Cu2SrGeSe4 (Ama2) was studied in r²SCAN (remark: without LO-TO splitting), where its top optical phonon equals 280 cm-1.
Within r²SCANh, W2As2O9 (Cmce) (remark: without LO-TO splitting) is found to have a top optical phonon of 1013 cm-1.
Within HSEsol, SnZnAg2S4 (I-42m) (remark: without LO-TO splitting) is found to have a top optical phonon of 354 cm-1.
MoSc2O6 (P42/mnm) was studied in r²SCAN (remark: without LO-TO splitting), where its top optical phonon equals 831 cm-1.
Within r²SCAN, ZrCa2O4 (Pbam) (remark: without LO-TO splitting) is found to have a top optical phonon of 652 cm-1.
pyrochlore Bi2Sn2O7 (Fd-3m) was studied in HSE (remark: without LO-TO splitting), where its top optical phonon equals 726 cm-1.
Within r²SCAN+U, V7Ba8O22 (R-3m) (remark: without LO-TO splitting) is found to have a top optical phonon of 930 cm-1.
Mo2Ba3O9 (R-3c) was studied in HSE (remark: without LO-TO splitting), where its top optical phonon equals 877 cm-1.
Rb2SnO2 (P212121) was studied in HSEsol (remark: without LO-TO splitting), where its top optical phonon equals 646 cm-1.
fluorite ThO2 was studied in HSE (remark: without LO-TO splitting), where its top optical phonon equals 459 cm-1. In experiments on it, the highest zone-centre phonon is 466 cm⁻¹ (by Raman spectroscopy, on a single crystal).
Within r²SCAN0, Sr2Ge3O8 (P21/c) (remark: without LO-TO splitting) is found to have a top optical phonon of 952 cm-1.
Within HSE, β-Li3TaO4 (C2/c) (remark: without LO-TO splitting) is found to have a top optical phonon of 821 cm-1.